DFT results

vdW-DF-C09 gives ordered Zn₀.₆Hg₀.₄S₀.₂Te₀.₈ (R3m, #160) a mean atomic volume of 29 Å^3/atom.
r2SCAN meta-GGA predicts that Pt2NiCuAl6 (P3m1) (on the lattice of Pt2NiAgAl6) has a mean distance to the closest neighbouring atom of 2.502 Å and a mean Cu-site bond distance (CN = 11) of 2.651 Å.
r2SCAN meta-GGA predicts that Nb₃Ru₅Ni₄ (Pmmm, #47) has a Debye characteristic temperature from elastic data of 484.1 K.
HSE06 hybrid DFT gives BaCdAsF (P4/nmm, #129) (-1.5% strain applied along the [001] axis) a calculated direct band gap of 1.614 eV and a directional harmonic mean hole mass ⟨1/mh*⟩⁻¹ of 0.414 m₀.
Measurements on TiAl2 (Cmmm) find a volume of 16.09 Å³/atom (diffraction). EAM (force field) gives TiAl₂ (I4₁/amd, #141) a mean atomic volume of 17 Å^3/atom.
AM05 gives MnPt₂Sn (Fm3̄m, #225) a density of states within about 0.2 eV of the Fermi energy of 0.501 states/eV per atom, a Fermi velocity averaged over the Fermi surface of 6.622 10⁵ m/s, a spin polarization near EF of -20.07 % and a largest local magnetic moment (spin contribution) of 3.981 Bohr magnetons.
HSE06 hybrid DFT gives Ca3IrO6 (Fm-3m) (remark: doubtful) a calculated energy gap of 1.3 eV.
r2SCAN meta-GGA gives Ni₃Fe₂Co₂ (Imm2, #44) (remark: doubtful: it includes the strain energy of another functional's geometry) a formation energy from the elements of 0.0 eV atom⁻¹.
DFT (PBEsol) gives Ba₃SiF₂ (Immm, #71) a density of states within about 0.2 eV of the Fermi energy of 0.291 states/eV per atom.
DFT (PBEsol) predicts that La₃Sn₄Ge₂ (C2/m, #12) (lattice parameters set to La₃Al₄Ge₂ values) has a density of states within about 0.2 eV of the Fermi energy of 0.609 states/eV per atom.
DSH predicts that C₁₈H₁₂Br₄ (P1̄, #2) (pressurized to 4 GPa) (remark: doubtful: the k-mesh, or the interpolation on it, may be too coarse) has a calculated energy gap of 2.1 eV.
Experimentally, TaC (Fm-3m) has a volume of 11.04 Å³/atom (diffraction). DFT (PBEsol) predicts that rocksalt tantalum monocarbide (Fm3̄m, #225) has a mean atomic volume of 11 Å^3/atom.
SCAN gives Ba₂SrZr₃O₉ (Pmm2, #25) a calculated energy gap of 3.8 eV.
DFT (PBEsol) gives In3P2Sb (I4/mmm) (at 3 GPa) a calculated energy gap of 0.0 eV.
r2SCAN meta-GGA predicts that Zr₄WC₄ (I4/m, #87) has an elastic tensor component C33 of 404.1 GPa, an elastic tensor component C44 of 119.3 GPa, a polycrystalline Poisson's ratio ν (Hill average) of 0.221, a polycrystalline longitudinal sound velocity of 7.084 km s⁻¹, a polycrystalline transverse sound velocity of 4.241 km s⁻¹ and a Debye characteristic temperature from elastic data of 584.3 K.
HSE06 hybrid DFT predicts that CaBePH (P3m1, #156) has a lattice constant a of 3.761 Å, a unit-cell parameter c of 4.408 Å, a mass density of 2.493 g cm⁻³ and a mean distance to the closest neighbouring atom of 1.846 Å.
LDA (VWN) gives Pd₄AgGa (Cmmm, #65) a density of states within about 0.2 eV of the Fermi energy of 0.376 states/eV per atom.
rVV10 predicts that NbWMoSe₆ (Cm, #8) (pressurized to 1 GPa) has a mean atomic volume of 21 Å^3/atom.
PET-MAD-S 1.6 (machine-learned potential) gives Ta₅Au (C2/m, #12) a formation energy from the elements of -0.1 eV atom⁻¹.
DFT (PBEsol) predicts that Ru₃Pt₂Ag (Cm, #8) (biaxially strained by +0.5% in the (001) plane) has a mean atomic volume of 14 Å^3/atom.
r²SCAN0 gives selenium(IV) oxide (P2₁2₁2₁, #19) (pressurized to 2 GPa) a calculated direct band gap of 5.959 eV.
HSE06 hybrid DFT predicts that CaLaIrZn (Amm2, #38) (-0.75% strain applied along the [001] axis) has a calculated energy gap of 0.0 eV.
HSE06 hybrid DFT gives NbMoCo (P1, #1) a density of states within about 0.4 eV of the Fermi energy of 0.684 states/eV per atom.
N12-SX gives monoclinic AgCNS (+3% strain along [100], no Poisson relaxation) a calculated direct band gap of 3.762 eV.
HSE06 hybrid DFT predicts that Sr5B3O9F (Cm) has a calculated energy gap of 5.5 eV.
In the lab, unstrained Nb5Te4 (I4/m) shows a volume of 21.63 Å³/atom (diffraction). r2SCAN meta-GGA gives Nb₅Te₄ (I4/m, #87) (biaxially strained by +0.5% in the (001) plane) a mean atomic volume of 22 Å^3/atom.
DFT (PBEsol) predicts that MnIrCoAl (P4/nmm, #129) (+1.6% strain applied along the [001] axis) has an average strain perpendicular to the loading direction of -0.581 %.
SevenNet-l3i5 (machine-learned potential) gives W₅Ge (Cmmm, #65) a formation energy from the elements of 0.1 eV atom⁻¹.
HSE06 hybrid DFT gives VBSbO (P4/nmm) a calculated energy gap of 0.0 eV.
PET-OMAD-S+D3(BJ) (machine-learned potential) predicts that YAlCl6 (C2) has a formation energy from the elements of -2.0 eV atom⁻¹.
DFT (PBEsol) predicts that Ti₈Mn₃Ag (P4/mmm, #123) has a mean atomic volume of 15 Å^3/atom.
HSE06 hybrid DFT predicts that WRu₅Al₄ (P4/mmm, #123) has a density of states within about 0.2 eV of the Fermi energy of 0.390 states/eV per atom.